Calculations on LaYPt2 (space group Amm2) ((001) biaxial strain, ε = +1.6%) with optB88-vdW yield a volume of 24.5 Å³/atom. With DFT (PBEsol), we obtain for CuAl3Sb2Te2 (space group P-4m2) a volume of 28.0 Å³/atom. With DFT (LDA), we obtain for NbSn3S8 (space group P-3m1) (pressurized to 1 GPa) a volume of 20.7 Å³/atom. With DFT (PBEsol), we obtain for ZnHg4Se2Te3 (space group I-4m2) a volume of 30.8 Å³/atom. Calculations on HfTa2Nb3C6 (space group P4/mmm) with PET-MAD-S 1.6 (machine-learned potential) yield a volume of 11.4 Å³/atom. Calculations on Cs2HgGeSe4 (space group I-42m) with hybrid DFT (HSE06) yield a volume of 33.7 Å³/atom. With DFT (LDA), we obtain for TiAuIn (space group F-43m) a volume of 19.8 Å³/atom. With PET-MAD-S 1.6 (machine-learned potential), we obtain for LaRu2SiAs (space group I4mm) (-1% biaxial strain in the (001) plane) a volume of 18.1 Å³/atom. Calculations on ScTiNi2 (space group P4/mmm) with r²SCAN+rVV10 yield a volume of 14.4 Å³/atom. With MACE-MPA-0 (machine-learned potential), we obtain for Cd2Hg3S5 (space group R3m) a volume of 26.8 Å³/atom. With r²SCAN+rVV10, we obtain for NiCuZnAl (space group Cmm2) a volume of 12.0 Å³/atom. With DFT (LDA), we obtain for LiLuPdSn (space group F-43m) a volume of 17.1 Å³/atom. With DFT (LDA), we obtain for RuCuAl2 (space group Cmmm) a volume of 12.7 Å³/atom. Calculations on BiSbAs2 (space group R3m) (+1% [1-100] uniaxial strain) with r²SCAN+D3(BJ) yield a volume of 28.1 Å³/atom. Calculations on BaCo2SbAs (space group I4mm) with PET-OMat-S (machine-learned potential) yield a volume of 21.8 Å³/atom. In experiments on unstrained K3AlP2 (P-1), the volume is 29.67 Å³/atom (diffraction). Calculations on K3AlP2 (space group Ibam) ((001) biaxial strain, ε = +1.6%) with PET-MAD-S 1.6 (machine-learned potential) yield a volume of 29.7 Å³/atom. Calculations on Cs4H3Br (space group Pmmm) with DFT (LDA) yield a volume of 33.7 Å³/atom. Calculations on ScRh2NiB (space group P4/mmm) ((110) biaxial strain, ε = -3%) with MACE-MPA-0 (machine-learned potential) yield a volume of 12.9 Å³/atom. Measurements on unstrained VPt (P4/mmm) find a volume of 14.08 Å³/atom (diffraction). With DFT (r2SCAN), we obtain for VPt (space group P4/mmm) (-1% [001] uniaxial strain) a volume of 13.9 Å³/atom. With hybrid DFT (HSE06), we obtain for NbMo2 (space group Cmcm) (pressurized to 6 GPa) a volume of 15.8 Å³/atom. Calculations on Ag2Sb (space group Fm-3m) with OFR2 yield a volume of 22.6 Å³/atom. Calculations on ZrNi6Al (space group P4/mmm) (pressurized to 8 GPa) with r²SCAN+SOC yield a volume of 11.4 Å³/atom. Calculations on CaZnPH (space group R-3m) with SOGGA11 yield a volume of 17.5 Å³/atom. Calculations on ScInGa2N4 (space group C2/m) with PET-OMat-S+D3(BJ) (machine-learned potential) yield a volume of 10.8 Å³/atom. With DFT (PBEsol), we obtain for CrB-type YSi (-1.5% [010] uniaxial strain) a volume of 20.8 Å³/atom. With DFT (LDA), we obtain for InB4P5 (space group R3m) a volume of 13.6 Å³/atom. In experiments on La2S3 (Pnma), the volume is 25.78 Å³/atom (diffraction). Calculations on La2S3 (space group C2/m) with optB88-vdW yield a volume of 31.4 Å³/atom. Calculations on MoCu3 (space group Fm-3m) with hybrid DFT (HSE06) yield a volume of 12.7 Å³/atom. With DFT (LDA), we obtain for Mg2Hg5STe6 (space group R3m) a volume of 31.0 Å³/atom. Experiment gives NbSe2 (P-6m2) at ambient pressure a volume of 22.24 Å³/atom (diffraction). Calculations on 1T-NbSe2 (pressurized to 4 GPa) with BEEF-vdW yield a volume of 21.0 Å³/atom. With DFT (r2SCAN), we obtain for Mg2Cd2Hg2Te3S3 (space group C2) a volume of 29.3 Å³/atom. Calculations on Y6AlGaCN (space group F-43m) with DFT (r2SCAN) yield a volume of 22.3 Å³/atom.